DFT results

NbHf2AlO8 (No. 82) was studied in DFT-r2SCAN, where its conduction-band effective mass equals 1.54 m₀.
Within rigid-ion Morse (force field), Ba3GeO5 (No. 140) (+1.5% (001) biaxial strain, out-of-plane dimension fixed) is found to have a strain energy of 2.958 meV per atom and an average in-plane stress (tensile positive) of 1.720 GPa.
Within MACE-MPA-0 (machine-learned potential), In5Cu6Ag (No. 156) is found to have a G_H of 5.07 GPa, a Hill-averaged Young's modulus of 14.81 GPa, an elastic modulus C11 of 67.31 GPa, an elastic modulus C12 of 57.66 GPa, an elastic modulus C13 of 55.97 GPa and an elastic modulus C33 of 86.18 GPa.
Within PW91, GaAlNd2O6 (No. 148) (biaxial ε_∥ = -1.5%, (0001) plane) is found to have a magnetic moment per atom of 0.60 μB/atom.
CuMgO2 (P-6m2) was studied in rSCAN, where its density of states N(E) averaged over approximately E_F ± 0.2 eV equals 0.411 states/eV per atom and its ⟨v_F⟩ equals 3.168 10⁵ m/s.
Within r2SCAN+D4, GaInN2 (No. 115) (biaxial ε_∥ = -0.5%, (001) plane) is found to have an atomic volume of 13.2 Å^3/atom.
LaLuO2S (P3m1) (+1.5% biaxial strain in the (0001) plane, other dimensions held) was studied in PW91, where its computed minimum direct energy gap equals 2.776 eV.
Within DFT-PBE, InAlAsBi (Pm) is found to have a formation energy per atom of -0.10 eV atom⁻¹.
SiSe2 (No. 14) was studied in DFT (LDA), where its formation energy per atom equals -0.39 eV atom⁻¹. In the lab, SiSe2 (Ibam) shows a formation enthalpy of -180 kJ/mol (298 K, thermochemical tables).
Na2HgO2 (I4/mmm) (+3.6% shear strain between [100] and [001]) was studied in HSE06@PBE, where its computed energy band gap equals 3.19 eV.
Within PET-OMat-S (machine-learned potential), CoRuSi4 (No. 123) (remark: without LO-TO splitting) is found to have an ω_max(Γ) of 343 cm⁻¹.
Within DFT-PBEsol, Ta3CN2 (No. 38) (biaxial ε_∥ = -1.2%, (001) plane) is found to have a maximum distance from C to its first-shell neighbors of 2.157 Å and a strain along the (001) plane normal of 0.919 %.
Within SevenNet-l3i5 (machine-learned potential), Ga4AlAs3Sb2 (Cm) is found to have a lowest optical phonon frequency at Γ (imaginary shown as negative) of 55.06 cm⁻¹.
Within SevenNet-0 (machine-learned potential), LaSc5Al2O12 (Cm) is found to have a lowest optical phonon frequency at Γ (imaginary shown as negative) of 52.43 cm⁻¹.
WS2 (No. 62) was studied in DFT-PBE (remark: doubtful: it includes the strain energy of another functional's geometry), where its formation energy per atom equals -0.26 eV atom⁻¹. Experimentally, WS2 (P63/mmc) has a formation enthalpy of -259.41 kJ/mol (298 K).
Ga2PAs (No. 8) (biaxial ε_∥ = +2.4%, (010) plane) was studied in DFT-PBEsol, where its lattice parameter along the a axis equals 13.50 Å, its length of lattice vector b equals 3.873 Å, its lattice constant c equals 11.40 Å, its crystallographic density D_x equals 4.557 g/cm^3, its average nearest-neighbor distance equals 2.389 Å and its smallest first-neighbour distance of phosphorus equals 2.366 Å.
Within DFT-r2SCAN, In2Ga2P3Bi (No. 8) (remark: doubtful: it includes the strain energy of another functional's geometry) is found to have a formation energy per atom of -0.25 eV atom⁻¹.
Fe9PtSn2 (Cmmm) (+1.2% uniaxial strain along [100]) was studied in MACE-MPA-0 (machine-learned potential), where its atomic volume equals 13.7 Å^3/atom.
Within DFT-PBE, InCu (No. 123) (remark: doubtful) is found to have a ⟨v_F⟩ of 10.66 10⁵ m/s.
Within DFT-PBEsol, NiFe3Li3O8 (No. 166) (remark: doubtful) is found to have an atomic volume of 8.5 Å^3/atom.
Mg2SSe (No. 156) (under 4 GPa) was studied in BLYP, where its orientationally averaged effective hole mass (harmonic average) equals 0.682 m₀.
Within DFT-HSE06, TaTi3ZrN5 (No. 107) is found to have a computed energy band gap of 0.00 eV.
SnGaMn6 (No. 187) (collinear AFM, moments changing sign from one (0001) plane to the next) was studied in AM05, where its magnetic moment per atom equals 0.06 μB/atom.
HfSnPt2S8 (C2/m) was studied in DFT-PBE, where its atomic volume equals 22.3 Å^3/atom.
A sheet of NiSBr (+6% uniaxial strain along a shortest lattice vector, other dimensions held) was studied in revPBE, where its E_vac − E_F equals 5.42 eV.
Within PBE0, zinc-blende SiSn (ε_[111] = -1%, uniaxial) is found to have a computed energy band gap of 1.53 eV.
Within HSE06@PBE, AlGa5N6 (No. 8) is found to have a computed minimum direct energy gap of 3.310 eV.
Within DFT-PBEsol, a two-dimensional (2D) nanosheet of MoS2 (same cell size and shape as MoSe2) is found to have an E_vac − E_VBM of 5.75 eV.
Ni2Pt (No. 11) (spin-paired calculation) was studied in DFT-r2SCAN, where its atomic volume equals 12.2 Å^3/atom.
AlIn3B2N6 (No. 38) was studied in rev-vdW-DF2, where its formation energy per atom equals -0.02 eV atom⁻¹.
Within optB88-vdW, rock-salt ScN (No. 225) (ε_[001] = +1.5%, uniaxial) is found to have a density of states N(E) averaged over approximately E_F ± 0.2 eV of 0.018 states/eV per atom, a strain energy of 2.588 meV per atom and a uniaxial normal stress (compression negative) of 4.734 GPa.
Within SevenNet-l3i5+D3(BJ) (machine-learned potential), Cd3Mg3S4Se2 (No. 8) is found to have a lowest optical phonon frequency at Γ (imaginary shown as negative) of 47.99 cm⁻¹.